Q: What does r2SCAN+D3(BJ) give for AsCl3 in P212121 (-2% uniaxial strain along [001])?
A: The calculated direct gap E_g,dir is 4.508 eV.

Task: estimate the GGA-PBEsol result for BaSrHfSnO6 in Pmmm.
Answer: calculated direct gap E_g,dir 3.530 eV

Task: estimate the rev-vdW-DF2 result for WMoSeSTe2 in P3m1.
Answer: calculated direct gap E_g,dir 0.737 eV

Task: estimate the r²SCAN result for ScAlN2 in P4/mmm (+2% biaxial strain in the (110) plane, other dimensions held).
Answer: calculated direct gap E_g,dir 1.221 eV

Q: What does HSE03 give for BaTiO2S in P4/mmm (at 10 GPa)?
A: The calculated direct gap E_g,dir is 1.598 eV.

Q: What does LDA give for HfSSe in P3m1 (-4.5% uniaxial strain along [0001], other dimensions held) (remark: doubtful: the gap is so narrow that the bands may be crossed or inverted)?
A: The calculated direct gap E_g,dir is 1.140 eV.

Q: What does GFN1-xTB (tight binding) give for WSeS (tungsten sulfide selenide) in P-3m1 (+2.4% uniaxial strain along [1-100])?
A: The calculated direct gap E_g,dir is 1.159 eV.
In the lab, WSeS (alloy, P63/mmc) shows an optical gap of 1.77 eV (1 layer, micro-photoluminescence peak).

Q: What does GLLB-SC give for cadmoselite (cadmium(II) selenide)?
A: The calculated direct gap E_g,dir is 1.520 eV.
Experiment gives CdSe (P63mc) a band gap of 1.7 eV (hexagonal).

Task: estimate the HSE06@PBE result for HfSn3S8 in R-3m (-1% uniaxial strain along [1-100]).
Answer: calculated direct gap E_g,dir 1.563 eV

Q: What does PBE+D3(BJ) give for W4Se7Te in Pm (-1.6% biaxial strain in the (001) plane)?
A: The calculated direct gap E_g,dir is 0.903 eV.

Task: estimate the PBEsol0 result for Sc4AlGaN6 in C2/m (+0.8% biaxial strain in the (001) plane).
Answer: calculated direct gap E_g,dir 3.352 eV

Task: estimate the WC result for Pb2SnSe2Te in P3m1 (at 1.5 GPa) (remark: doubtful: the gap is so narrow that the bands may be crossed or inverted).
Answer: calculated direct gap E_g,dir 0.100 eV

Q: What does r²SCAN give for SnGeSb4Se8 in Cm (+1.5% biaxial strain in the (010) plane)?
A: The calculated direct gap E_g,dir is 0.512 eV.

Task: estimate the GGA-PBE result for ZrSe2 (zirconium(IV) selenide) in I-42d.
Answer: calculated direct gap E_g,dir 1.987 eV
Experiment gives ZrSe2 (P-3m1) a smallest direct gap of 1.61 eV.

Q: What does HSE06@PBE give for ZnSnO2 in P4mm?
A: The calculated direct gap E_g,dir is 2.528 eV.

Task: estimate the HSE result for hexagonal-diamond Ge in P63/mmc (-1.5% uniaxial strain along [11-20]).
Answer: calculated direct gap E_g,dir 0.330 eV

Q: What does GGA-PBEsol give for HgAs2O6 in P-31m (+0.75% biaxial strain in the (0001) plane)?
A: The calculated direct gap E_g,dir is 1.329 eV.

Task: estimate the PBE0 result for c-elemental silicon.
Answer: calculated direct gap E_g,dir 4.010 eV
Measurements on it find a smallest direct gap of 3.4 eV (298 K, at Γ).

Task: estimate the PBE0@PBE result for SnSiO4 in Cmmm.
Answer: calculated direct gap E_g,dir 4.760 eV

Task: estimate the revPBE result for a sheet of WMoS4.
Answer: calculated direct gap E_g,dir 1.822 eV

Q: What does GW (G0W0@PBE) give for AlSb in F-43m?
A: The calculated direct gap E_g,dir is 2.345 eV.
As measured, AlSb (F-43m) has a smallest direct gap of 2.3 eV.

Task: estimate the GGA-PBE result for calcite-type zinc(II) carbonate.
Answer: calculated direct gap E_g,dir 4.626 eV

Task: estimate the r2SCAN+rVV10 result for SnGeSi4N8 in Pm.
Answer: calculated direct gap E_g,dir 3.095 eV

Task: estimate the PBE0 result for GeSi2 in P3m1.
Answer: calculated direct gap E_g,dir 2.473 eV